Calculated properties

Q: What does PET-OMAD-S+D3(BJ) (machine-learned potential) give for AlSb (aluminum antimonide) (F-43m)?
A: The volume is 28 Å³ per atom.
In experiments on it, the volume is 28.86 Å³/atom (diffraction).

Q: What does DFT (PBEsol) give for ZrTiSi2N4O2 (P1) (2 + 2 superlattice)?
A: The volume is 14 Å³ per atom.

Task: estimate the DFT (r2SCAN) result for wurtzite mercury selenide (P63mc).
Answer: volume 30 Å³ per atom
Experimentally, HgSe (F-43m) has a volume of 27.98 Å³/atom (diffraction).

Task: estimate the DFT (PBEsol) result for LiSbS3 (R3c).
Answer: volume 20 Å³ per atom